* Li3NbO4 (I4/mmm), -1.5% biaxial strain in the (110) plane: r2SCAN+D3(BJ)-ATM cell volume per atom 8.6 A^3/atom; vs lab value: unstrained Li3NbO4 (C2/m): volume 9.39 Å³/atom (20 K, diffraction)
* Au2CdSe3SiTe (No. 8): GGA-PBEsol cell volume per atom 25.1 A^3/atom
* CuNiTe (No. 216), under 20 GPa: r²SCAN cell volume per atom 14.5 A^3/atom
* MoN6Ta5 (No. 174): PET-OMAD-S (machine-learned potential) cell volume per atom 11.1 A^3/atom
* AlBiGaP (No. 25): r²SCAN cell volume per atom 25.6 A^3/atom
* CdPbSe3Sn (No. 156): r²SCAN cell volume per atom 26.6 A^3/atom
* PbSSeSn (No. 160), under uniaxial strain of -0.8% in the [1-100] direction: CHGNet 0.3.0 (machine-learned potential) cell volume per atom 27.4 A^3/atom
* AlGeO3 (No. 162), under 2.5 GPa: GGA-PBEsol cell volume per atom 11.5 A^3/atom
* AgGaNSr (No. 129): r²SCAN cell volume per atom 19.0 A^3/atom
* In3Rh2 (No. 164), under uniaxial strain of -2.4% in the [0001] direction: GGA-PBEsol cell volume per atom 18.7 A^3/atom
* Ta2Ge (I4/mmm): HSE06 cell volume per atom 17.0 A^3/atom
* AsCl4P3Te4 (No. 156): r2SCAN+D3(BJ) (remark: doubtful: it relaxed to a cell whose proportions differ from the given one's by over 8%) cell volume per atom 25.5 A^3/atom
* Bi2S3SbSc6 (No. 12): HSE06 cell volume per atom 21.5 A^3/atom
* Cu3Pt2Sr (No. 191): r²SCAN cell volume per atom 16.9 A^3/atom
* BaPdCdGa (R3m), +1% uniaxial strain along [0001]: vdW-DF3-opt2 cell volume per atom 26.1 A^3/atom
* MgSeTe2Zn2 (No. 156), under uniaxial strain of +3.6% in the [0001] direction: MS-PBEl cell volume per atom 29.1 A^3/atom